Au3Zn in P4/mmm was studied in r2SCAN meta-GGA, where its room-temperature resistivity equals 7 micro-ohm cm. Within BLYP, Rb2AsBr5 in I4mm is found to have a bulk modulus B0 of 7 GPa. When Pt3Al (P4/mbm) is measured, the formation enthalpy is -0.7255 eV/atom (quoted from the de Boer 1988 and Pretorius 1991 compilations). Pt3Al in #140 was studied in DFT (PBEsol), where its formation energy per atom equals -0.7 eV/atom. Within DFT (PBEsol), Sr2PtO4 in #65 is found to have an electron effective mass m* of 1.57 m0. Experimentally, unstrained CuAlSe2 (I-42d) has an electronic permittivity of 6.3 (298 K, from refractive index squared). Experimentally, unstrained CuAlSe2 (chalcopyrite, I-42d) has a refractive index of 2.6. chalcopyrite CuAlSe2 (biaxially strained by -1% in the (100) plane) was studied in DFT (PBEsol) (remark: doubtful), where its mean clamped-ion dielectric constant equals 8.329 and its n_avg (long-wavelength limit, mean over directions) equals 2.886. Within vdW-DF3-opt2, Zr2InN MAX phase (+2% biaxial strain in (11-20), no Poisson relaxation) is found to have a near-Fermi-level density of states (DOS, window half-width ≈ 0.2 eV) of 0.437 states/eV per atom. Ni5InTe in #123 was studied in r2SCAN meta-GGA, where its near-Fermi-level density of states (DOS, window half-width ≈ 0.2 eV) equals 0.574 states/eV per atom. Mg2IrAl3 in #166 was studied in HSE06 hybrid DFT (remark: doubtful: it includes the strain energy of another functional's geometry), where its formation energy per atom equals -0.5 eV/atom.